| crystal | symmetry | theory | modulus of rigidity (G) [GPa] | Young's modulus (Y) [GPa] | measured |
|---|---|---|---|---|---|
| GeBAsO₆ | Cc, No. 9 | DFT-r2SCAN | 46 | 107 | - |
| Fe₂OsO₆ | Pbcn, No. 60 | r²SCAN+U | 89 | 232 | - |
| NbCoC | P4/nmm, No. 129 | DFT-r2SCAN | 110 | 286 | - |
| CdIn4As4Te | I-4 | r²SCAN+rVV10 | 24 | 62 | - |
| MgMnVO₄ | Imma, No. 74 | r²SCAN+U | 64 | 170 | - |
| Sc₃Rh₄TiTe₄ | P4̄3m, No. 215 | DFT-r2SCAN | 48 | 128 | - |
| Fe5ZrO8 | R3m | DFT-r2SCAN | 53 | 144 | - |
| V3Rh2 | I4/mmm | DFT-r2SCAN | 61 | 166 | - |
| Ba4ZnScRuMoO12 | Pmmn | r²SCAN+U+rVV10 | 83 | 211 | - |
| CoV2O5 | C2/c | r²SCAN+U | 61 | 160 | - |
| AlV₂O₄ | P2₁2₁2₁, No. 19 | r²SCAN+U | 83 | 214 | - |
| Ti2Fe3Al | P63/mmc | DFT-r2SCAN | 86 | 214 | - |
| SrMnF₆ | R3̄, No. 148 | DFT-r2SCAN | 30 | 77 | - |
| Co₆Pd₃C | Fmmm, No. 69 | DFT-r2SCAN | 50 | 137 | - |
| WFe4B2P | I4/mcm | DFT-r2SCAN | 110 | 279 | - |
| BaCo₂O₃ | I4₁/amd, No. 141 | DFT-r2SCAN | 32 | 87 | - |
| ordered Hf₀.₅Zr₀.₅Se | Pmma, No. 51 | r²SCAN+rVV10 | 74 | 185 | - |
| CoNi₂ | Pnma, No. 62 | DFT-r2SCAN | 86 | 229 | - |
| Nb₂Fe₃Ge | P6₃/mmc, No. 194 | r²SCAN+rVV10 | 96 | 245 | - |
| Cu₃O₂F₂ | P2₁/c, No. 14 | r²SCAN+U+rVV10 | 43 | 114 | - |
| V2CrC2 | I4/mmm | DFT-r2SCAN | 152 | 371 | - |
| barium monoferrite | Cmc2₁, No. 36 | DFT-r2SCAN | 32 | 84 | - |
| Mg₂CdBi₂ | P2/m, No. 10 | r²SCAN+rVV10 | 16 | 43 | - |
| iron platinum | Imma, No. 74 | DFT-r2SCAN | 79 | 212 | FePt (P4/mmm): shear modulus = 90.5 GPa (293 K, electromagnetic acoustic resonance), Young's modulus = 237.2 GPa (293 K, electromagnetic acoustic resonance) |